Simulation summary

Compound	Space group	Case	measured	Method	Remark	Result
2H-Ag	-	+1.5% (0001) biaxial strain	-	DFT-PBEsol	without LO-TO splitting	top zone-centre optical mode 178 cm-1
fluorite-type CoSi2	Fm-3m	-1% biaxial strain in the (111) plane	unstrained CoSi2 (Fm-3m): volume 12.87 Å³/atom (diffraction)	DFT-PBEsol	-	V/N 12.3 Å³ per atom
SnIn	P6$_3$/mmc, no. 194	-	-	PBE+D3(BJ)	doubtful	near-Fermi-level density of states (DOS, window half-width ≈ 0.2 eV) 0.559 states/eV per atom; mean Fermi velocity ⟨v$_F$⟩ 10.71 10⁵ m/s
BeSO$_4$	F$\bar{4}$3m, no. 216	-	-	DFT (LDA)	-	calculated electronic band gap 5.99 eV
TiO2	Pca21	on the lattice of HfO2	-	DFT-PBEsol	doubtful	average distance from each atom to its closest neighbor 1.869 Å
Pb$_2$GeSi$_5$	Cm, no. 8	-	-	DFT-PBE	-	minimum optical phonon frequency ω$_{min}$ at the Γ point (imaginary modes negative) 20.05 cm-1
WCuO$_4$	P$\bar{1}$, no. 2	-	volume 11.10 Å³/atom (diffraction)	CHGNet 0.3.0+D3(BJ) (machine-learned potential)	-	V/N 11.3 Å³ per atom
Pt$_7$Li	Fm$\bar{3}$m, no. 225	+1.6% strain along the [110] axis, no transverse cell relaxation	-	DFT-r2SCAN	-	calculated electronic band gap 0.00 eV